DFT results

Compound & Space group & Case & Functional & Result & experimental value \\
\hline
HfBiTe & - & sheet, parallel bilayer, Te-on-Hf stacking & HSE06+D3(BJ) & calculated band gap 0.0 eV & - \\
WCr$_{5}$ & Cmmm & - & SevenNet-0 (machine-learned potential) & G$_{VRH}$ 35.18 GPa; Young's modulus E in the Hill approximation 100.2 GPa; highest zone-center phonon frequency of the computed cell 304.2 1/cm; Poisson's ratio (Hill) 0.425; longitudinal sound velocity v$_{l}$ (polycrystalline) 5.213 km s⁻¹; polycrystalline shear wave velocity 1.885 km s⁻¹ & - \\
Sr$_{4}$CuAuBi$_{2}$ & P4/mmm & (1,1) superlattice & hybrid DFT (HSE06) & volume per atom 32 Å³/atom & - \\
USb$_{2}$O$_{6}$ & C2/m & - & HSE06+D3(BJ) & m$_{h}$* (harmonic average over directions) 0.757 mₑ & - \\
V$_{3}$Cr$_{3}$Sn$_{2}$ & R$\bar{3}$ & (2,2) superlattice & SevenNet-0 (machine-learned potential) & volume per atom 14 Å³/atom & - \\
GaTeSiAs & - & sheet, bilayer, parallel stacking, Te over Te & PBEsol+D3(BJ) & binding energy per unit area between the two layers 0.548 J/m² & - \\
Zr$_{2}$Fe & I4/mmm & - & DFT-PBEsol & N(E) within ~0.4 eV of E$_{F}$ 1.141 states/eV per atom; spin polarization ratio near the Fermi energy -0.44 %; largest single-site spin moment (m$_{max}$) 0.778 Bohr magnetons; magnetocrystalline anisotropy per atom (positive favours an easy axis over an easy plane) 0.087 meV atom⁻¹; magneto-crystalline anisotropy energy (MAE) per volume (positive values favour an easy axis) 0.795 MJ/m³; orbital moment m$_{orb}$ of the most strongly magnetic element 0.017 Bohr magnetons & - \\
In$_{3}$GaSe$_{2}$S$_{2}$ & Pm & - & DFT-PBEsol & mean interatomic distance between selenium and its 3 nearest neighbouring atoms 2.609 Å & - \\
Ni3Sn & P63/mmc & - & DFT-PBEsol & volume per atom 12 Å³/atom & volume 12.89 Å³/atom (diffraction) \\
Pb$_{3}$SnS$_{2}$Te$_{2}$ & Cm & - & MACE-MPA-0 (machine-learned potential) & ΔH$_{f}$ -0.4 eV atom⁻¹ & - \\
NbS$_{2}$H & - & sheet & HSE03 & calculated min. direct gap 3.448 eV & - \\
V$_{2}$CoNiSi$_{2}$ & P$\bar{3}$m1 & (2,2) superlattice & rSCAN & calculated band gap 0.0 eV & - \\